Task: estimate the HSE06 hybrid DFT result for Hg$_3$Zn$_2$STe$_4$ (space group R3m).
Answer: volume 31 Å³ per atom

In the lab, unstrained IrMn (P4/mmm) shows a volume of 13.53 Å³/atom (diffraction).
Q: What does PET-OMat-S (machine-learned potential) give for IrMn (space group P4/mmm) (+1.5% biaxial strain in the (001) plane)?
A: The volume is 14 Å³ per atom.

Task: estimate the SevenNet-l3i5 (machine-learned potential) result for IrCu$_{11}$ (space group P-62m).
Answer: volume 12 Å³ per atom

As measured, C22H18B2 (P21/c) at ambient pressure has a volume of 9.31 Å³/atom (108 K, diffraction).
Task: estimate the HSE06+D3 result for C$_{22}$H$_{18}$B$_2$ (space group P2$_1$/c) (external pressure of 2 GPa).
Answer: volume 8 Å³ per atom

Measurements on C4H6I2N2Zn (Cmcm) at ambient pressure find a volume of 17.37 Å³/atom (220 K, diffraction).
Task: estimate the rVV10 result for C$_4$H$_6$I$_2$N$_2$Zn (space group Cmcm) (external pressure of 8 GPa).
Answer: volume 12 Å³ per atom

Q: What does HISS give for ScRh$_4$Al$_3$ (space group R-3m)?
A: The volume is 14 Å³ per atom.

Task: estimate the DFT-LDA result for CH$_3$N$_3$O$_2$Se (space group P-1).
Answer: volume 11 Å³ per atom

Task: estimate the MACE-MPA-0 (machine-learned potential) result for Al$_5$N$_2$PAs$_2$ (space group R3m) (ordering with R3m symmetry, 20% of pairs unlike).
Answer: volume 17 Å³ per atom

Q: What does DFT (PBEsol) give for MgYPd$_4$SnPb (space group C2/m)?
A: The volume is 18 Å³ per atom.

Q: What does r2SCAN meta-GGA give for MgAlInSnO$_6$ (space group R3)?
A: The volume is 11 Å³ per atom.

Task: estimate the DFT-LDA result for Y3CoZn2 (space group P4/mmm) (at 3 GPa).
Answer: volume 19 Å³ per atom

Task: estimate the PET-OMAD-S (machine-learned potential) result for InGa$_5$B$_2$P$_8$ (space group R3m) (uniaxial strain ε = -0.8% along [0001]).
Answer: volume 18 Å³ per atom

Task: estimate the MACE-MPA-0 (machine-learned potential) result for ThRhAs (space group F-43m).
Answer: volume 22 Å³ per atom

Task: estimate the r2SCAN meta-GGA result for VTiTaGe$_3$ (space group Imm2) (external pressure of 15 GPa).
Answer: volume 15 Å³ per atom

Task: estimate the r2SCAN meta-GGA result for ScAsS (space group P4/nmm).
Answer: volume 18 Å³ per atom

Q: What does HSE06 hybrid DFT give for Mg$_2$SnS$_4$ (space group I-42m) (ε$_{biax}$ = +3.6% in the (100) plane)?
A: The volume is 26 Å³ per atom.

Task: estimate the r2SCAN meta-GGA result for Ag$_2$Sn$_3$Pb (space group Pn-3m).
Answer: volume 26 Å³ per atom

Task: estimate the SevenNet-0 (machine-learned potential) result for Ba1 Fe2 Lu1 O5 (space group P4/mmm).
Answer: volume 13 Å³ per atom

Q: What does DFT (PBEsol) give for BeCd2SSe2 (space group Imm2)?
A: The volume is 23 Å³ per atom.

Task: estimate the r2SCAN+rVV10 result for Ge3Sc2Se3Te3 (space group R3m) (at 2 GPa).
Answer: volume 25 Å³ per atom

Task: estimate the DFT (PBEsol) result for Gd$_3$In$_5$O$_{12}$ (space group Ia-3d).
Answer: volume 14 Å³ per atom

In the lab, unstrained NbCo2 (Fd-3m) shows a volume of 12.95 Å³/atom (diffraction).
Q: What does HSE06 hybrid DFT give for NbCo$_2$ (space group P6$_3$/mmc) (uniaxial strain ε = -0.5% along [0001]) (remark: doubtful)?
A: The volume is 14 Å³ per atom.

Task: estimate the HSE06 hybrid DFT result for Ir2Sn (space group Pnma).
Answer: volume 16 Å³ per atom

Measurements on UCoGa5 (P4/mmm) find a volume of 17.24 Å³/atom (diffraction).
Q: What does TM give for UCoGa5 (space group P4/mmm)?
A: The volume is 16 Å³ per atom.

Q: What does r2SCAN meta-GGA give for Zn$_4$GaAlO$_7$ (space group P6$_3$/mmc)?
A: The volume is 11 Å³ per atom.

In the lab, C7H10O5 (P21) at ambient pressure shows a volume of 8.64 Å³/atom (293 K, diffraction).
Task: estimate the r2SCAN+D3(BJ) result for C$_7$H$_{10}$O$_5$ (space group P2$_1$) (external pressure of 6 GPa).
Answer: volume 7 Å³ per atom

Q: What does HSE06 hybrid DFT give for Pd$_3$In$_2$Sn$_3$ (space group R-3m)?
A: The volume is 21 Å³ per atom.

Task: estimate the PET-OMat-S (machine-learned potential) result for CoRu3Ni3 (space group Imm2).
Answer: volume 12 Å³ per atom

Task: estimate the r2SCAN meta-GGA result for Mg$_2$ScNi$_9$ (space group R-3m) (ε$_{biax}$ = +2% in the (0001) plane).
Answer: volume 13 Å³ per atom

Q: What does DFT-LDA give for RbNiO$_6$I (space group P312) (external pressure of 4.5 GPa)?
A: The volume is 14 Å³ per atom.

Q: What does PET-OMat-S (machine-learned potential) give for W3Mo2N5 (space group Cm)?
A: The volume is 10 Å³ per atom.

Experiment gives SrCrSi4O10 (P4/ncc) a volume of 13.50 Å³/atom (diffraction).
Task: estimate the SevenNet-0 (machine-learned potential) result for gillespite-type SrCrSi$_4$O$_{10}$.
Answer: volume 14 Å³ per atom